With r2SCAN+D3(BJ), we obtain for PdGeSe4 [P2/m, no. 10] an a-axis lattice constant of 6.254 Å, a b-axis length of 3.627 Å, a cell parameter along the c axis of 6.260 Å, a ρ of 6.120 g/cm^3, a mean nearest-neighbor separation of 2.507 Å and a cell angle beta (conventional cell) of 108.9 °.
Calculations on Ta3Co5 [Cmmm] with DFT-r2SCAN yield an a-axis lattice constant of 6.833 Å, a b-axis length of 7.795 Å, a cell parameter along the c axis of 3.879 Å, a ρ of 13.46 g/cm^3, a mean nearest-neighbor separation of 2.513 Å and a minimum distance from Ta to its nearest neighbors of 2.466 Å.
With DFT-PBEsol, we obtain for intermetallic Co3CuAl3 [R3m, no. 160] (+1.5% [0001] uniaxial strain) (remark: doubtful) an a-axis lattice constant of 2.645 Å, a cell parameter along the c axis of 42.92 Å, a ρ of 6.155 g/cm^3, a mean nearest-neighbor separation of 2.470 Å, a minimum distance from Co to its nearest neighbors of 2.404 Å and a distance from cobalt to the furthest atom in its first coordination sphere of 2.645 Å.
Calculations on hexagonal ZrO ((0001) plane strained biaxially by +0.5%) with DFT-r2SCAN yield an a-axis lattice constant of 5.313 Å, a cell parameter along the c axis of 3.183 Å, a ρ of 6.865 g/cm^3, a mean nearest-neighbor separation of 2.190 Å, a minimum distance from O to its nearest neighbors of 2.152 Å and a distance from oxygen to the furthest atom in its first coordination sphere of 2.267 Å.
With DFT-HSE06, we obtain for BaSeP2O8 [C2/m] (-3% biaxial strain in the (001) plane) an a-axis lattice constant of 7.918 Å, a b-axis length of 5.070 Å, a cell parameter along the c axis of 8.061 Å, a ρ of 4.187 g/cm^3, a mean nearest-neighbor separation of 1.661 Å and a minimum distance from P to its nearest neighbors of 1.507 Å.
With DFT-r2SCAN, we obtain for molybdenum niobium arsenide (MoNbAs3) [C2/m, no. 12] an a-axis lattice constant of 13.95 Å, a b-axis length of 3.304 Å, a cell parameter along the c axis of 10.05 Å, a ρ of 7.425 g/cm^3, a mean nearest-neighbor separation of 2.527 Å and a cell angle beta (conventional cell) of 127.0 °.
Calculations on tantalum tin selenide (Ta2SnSe4) [Imm2, no. 44] ((100) plane strained biaxially by +1.2%) with DFT-r2SCAN yield an a-axis lattice constant of 3.443 Å, a b-axis length of 16.20 Å, a cell parameter along the c axis of 6.141 Å, a ρ of 7.724 g/cm^3, a mean nearest-neighbor separation of 2.637 Å and a minimum distance from Sn to its nearest neighbors of 2.864 Å.
With DFT-r2SCAN, we obtain for intermetallic V4W [R-3m, no. 166] an a-axis lattice constant of 4.279 Å, a cell parameter along the c axis of 13.08 Å, a ρ of 9.311 g/cm^3 and a mean nearest-neighbor separation of 2.590 Å.
With DFT-r2SCAN, we obtain for hafnium zirconium carbide (HfZr2C2) [P3m1, no. 156] an a-axis lattice constant of 3.303 Å, a cell parameter along the c axis of 16.49 Å, a ρ of 8.204 g/cm^3 and a mean nearest-neighbor separation of 2.262 Å.
With r2SCAN+D3(BJ), we obtain for indium niobium sulfide (InNbS3) [P2_1/m, no. 11] ((100) plane strained biaxially by -0.5%) an a-axis lattice constant of 7.722 Å, a b-axis length of 3.335 Å, a cell parameter along the c axis of 8.061 Å, a ρ of 5.197 g/cm^3, a mean nearest-neighbor separation of 2.616 Å and a minimum distance from Nb to its nearest neighbors of 2.527 Å.
With DFT-PBEsol, we obtain for intermetallic RhPd3 [Pmmn, no. 59] an a-axis lattice constant of 4.491 Å, a b-axis length of 5.436 Å, a cell parameter along the c axis of 4.725 Å, a ρ of 12.15 g/cm^3, a mean nearest-neighbor separation of 2.712 Å and a shortest Rh–X distance (X any atom) of 2.718 Å.
With HSE06+D3, we obtain for C10H6Cl2N2S2 [P-1] (at 3 GPa) an a-axis lattice constant of 5.811 Å, a b-axis length of 6.974 Å, a cell parameter along the c axis of 12.24 Å, a ρ of 1.992 g/cm^3, a mean nearest-neighbor separation of 1.294 Å and a minimum distance from N to its nearest neighbors of 1.291 Å.
With r2SCAN+D3(BJ), we obtain for C24H12B2N4S4 [P-1, no. 2] (at 0.5 GPa) an a-axis lattice constant of 7.733 Å, a b-axis length of 8.239 Å, a cell parameter along the c axis of 9.436 Å, a ρ of 1.565 g/cm^3, a mean nearest-neighbor separation of 1.232 Å and a minimum distance from C to its nearest neighbors of 1.080 Å. In experiments on C24H12B2N4S4 (P-1), a = 7.862, b = 8.386, c = 9.745 Å (173 K, X-ray diffraction, on the paper's own axes).
With DFT-r2SCAN, we obtain for RbAlSe2O8 [P-3m1, no. 164] (at 12 GPa) an a-axis lattice constant of 5.136 Å, a cell parameter along the c axis of 6.718 Å, a ρ of 4.310 g/cm^3, a mean nearest-neighbor separation of 1.724 Å, a minimum distance from O to its nearest neighbors of 1.615 Å and a distance from oxygen to the furthest atom in its first coordination sphere of 1.620 Å.
With DFT-r2SCAN, we obtain for scandium nickel cobalt germanide (ScNiCoGe) [F-43m, no. 216] (at 15 GPa) an a-axis lattice constant of 5.789 Å, a ρ of 8.055 g/cm^3, a mean nearest-neighbor separation of 2.506 Å and a mean distance between the nickel site and the 8 closest atoms of 2.506 Å.
With r2SCAN+D3(BJ), we obtain for C12H12N2Te2 [P-1] (+2.4% uniaxial strain along [001]) an a-axis lattice constant of 6.741 Å, a b-axis length of 7.495 Å, a cell parameter along the c axis of 7.849 Å, a ρ of 2.298 g/cm^3, a mean nearest-neighbor separation of 1.218 Å and a minimum distance from H to its nearest neighbors of 1.082 Å.
Calculations on C4H6N4O4 [R-3] (at 2 GPa) with r2SCAN+D3(BJ) yield an a-axis lattice constant of 22.78 Å, a ρ of 1.939 g/cm^3, a mean nearest-neighbor separation of 1.122 Å, a minimum distance from O to its nearest neighbors of 1.030 Å, a distance from oxygen to the furthest atom in its first coordination sphere of 1.259 Å and a dilatation ΔV/V of -7.487 %. As measured, C4H6N4O4 (R-3) at ambient pressure has a = 23.093, c = 6.603 Å (293 K, diffraction).
Calculations on intermetallic La3Co2Sn7 [Cmmm, no. 65] with DFT-PBEsol yield an a-axis lattice constant of 4.565 Å, a b-axis length of 27.39 Å, a cell parameter along the c axis of 4.571 Å, a ρ of 7.933 g/cm^3 and a mean nearest-neighbor separation of 2.752 Å. In the lab, it shows a = 4.59, b = 27.6, c = 4.6 Å (diffraction, on the paper's own axes).
With DFT-HSE06, we obtain for K4Cu2AsSb [Amm2, no. 38] (-3% [100] uniaxial strain) an a-axis lattice constant of 5.989 Å, a b-axis length of 10.35 Å, a cell parameter along the c axis of 7.865 Å, a ρ of 3.271 g/cm^3, a mean nearest-neighbor separation of 2.908 Å and a minimum distance from Sb to its nearest neighbors of 2.527 Å.
With r2SCAN+D3(BJ), we obtain for manganese iron selenide (MnFeSe2) [P-4m2, no. 115] (-1.5% [001] uniaxial strain) an a-axis lattice constant of 3.556 Å, a cell parameter along the c axis of 5.767 Å, a ρ of 6.120 g/cm^3, a mean nearest-neighbor separation of 2.395 Å, a minimum distance from Mn to its nearest neighbors of 2.395 Å and a distance from manganese to the furthest atom in its first coordination sphere of 2.514 Å.
With DFT-r2SCAN, we obtain for Ti5Rh3 [P4/mmm] an a-axis lattice constant of 3.073 Å, a cell parameter along the c axis of 12.84 Å, a ρ of 7.503 g/cm^3 and a mean nearest-neighbor separation of 2.678 Å.
Calculations on InAl7As7P [Cm] (at 2 GPa) with DFT-r2SCAN yield an a-axis lattice constant of 13.27 Å, a b-axis length of 3.996 Å, a cell parameter along the c axis of 13.85 Å, a ρ of 3.946 g/cm^3, a mean nearest-neighbor separation of 2.425 Å and a minimum distance from Al to its nearest neighbors of 2.366 Å.
With DFT-PBEsol, we obtain for Si3Al2C2N3 [R3m, no. 160] (at 16 GPa) an a-axis lattice constant of 2.839 Å, a cell parameter along the c axis of 34.85 Å, a ρ of 4.183 g/cm^3, a mean nearest-neighbor separation of 1.939 Å and a mean distance between the aluminum site and the 6 closest atoms of 2.044 Å.
With DFT-PBEsol, we obtain for intermetallic Co2NiCu5 [C2/m, no. 12] an a-axis lattice constant of 5.297 Å, a b-axis length of 8.229 Å, a cell parameter along the c axis of 4.807 Å, a ρ of 9.305 g/cm^3, a mean nearest-neighbor separation of 2.404 Å and a cell angle beta (conventional cell) of 122.7 °.
Calculations on hexagonal Fe3Ge (+2.4% [0001] uniaxial strain) with DFT-PBEsol yield an a-axis lattice constant of 5.049 Å, a cell parameter along the c axis of 4.261 Å, a ρ of 8.479 g/cm^3, a mean nearest-neighbor separation of 2.480 Å, a minimum distance from Ge to its nearest neighbors of 2.525 Å and a distance from germanium to the furthest atom in its first coordination sphere of 2.601 Å. In the lab, unstrained Fe3Ge (hexagonal D0_19 (ε), P63/mmc) shows a = 5.19, c = 4.22 Å.
Calculations on intermetallic SrCaIr3Rh [R3m, no. 160] with DFT-r2SCAN yield an a-axis lattice constant of 5.343 Å, a cell parameter along the c axis of 13.44 Å, a ρ of 12.10 g/cm^3 and a mean nearest-neighbor separation of 2.832 Å.
With DFT-PBEsol, we obtain for intermetallic Mg2ZnAl2 [P2/m, no. 10] (remark: doubtful: the k-mesh, or the interpolation on it, may be too coarse) an a-axis lattice constant of 4.573 Å, a b-axis length of 2.905 Å, a cell parameter along the c axis of 7.177 Å and a cell angle beta (conventional cell) of 107.7 °.
Calculations on Au5Zn3 [P4/mmm] (at 10 GPa) with DFT-r2SCAN yield an a-axis lattice constant of 3.158 Å, a cell parameter along the c axis of 12.15 Å, a ρ of 16.18 g/cm^3, a mean nearest-neighbor separation of 2.643 Å, a minimum distance from Au to its nearest neighbors of 2.629 Å and a distance from gold to the furthest atom in its first coordination sphere of 3.198 Å.
With DFT-HSE06, we obtain for SrMgZnF6 [P312] (-1% biaxial strain in the (0001) plane) an a-axis lattice constant of 5.253 Å, a cell parameter along the c axis of 5.276 Å, a ρ of 3.837 g/cm^3, a mean nearest-neighbor separation of 2.041 Å, a minimum distance from Mg to its nearest neighbors of 1.983 Å and a distance from magnesium to the furthest atom in its first coordination sphere of 1.983 Å.
With DFT-r2SCAN, we obtain for intermetallic Ta7Ni [I4/mmm, no. 139] an a-axis lattice constant of 4.561 Å, a cell parameter along the c axis of 13.21 Å, a ρ of 16.02 g/cm^3 and a mean nearest-neighbor separation of 2.795 Å.
With r2SCAN+rVV10, we obtain for Mo2VSe2Te4 [P3m1] an a-axis lattice constant of 3.482 Å, a cell parameter along the c axis of 21.27 Å, a ρ of 6.775 g/cm^3, a mean nearest-neighbor separation of 2.655 Å, a minimum distance from Mo to its nearest neighbors of 2.713 Å and a distance from molybdenum to the furthest atom in its first coordination sphere of 2.714 Å.
With DFT-r2SCAN, we obtain for LaSc3O6 [Imm2] (+0.5% biaxial strain in the (010) plane) an a-axis lattice constant of 5.741 Å, a b-axis length of 7.978 Å, a cell parameter along the c axis of 5.527 Å, a ρ of 4.851 g/cm^3, a mean nearest-neighbor separation of 2.101 Å and a minimum distance from O to its nearest neighbors of 2.085 Å.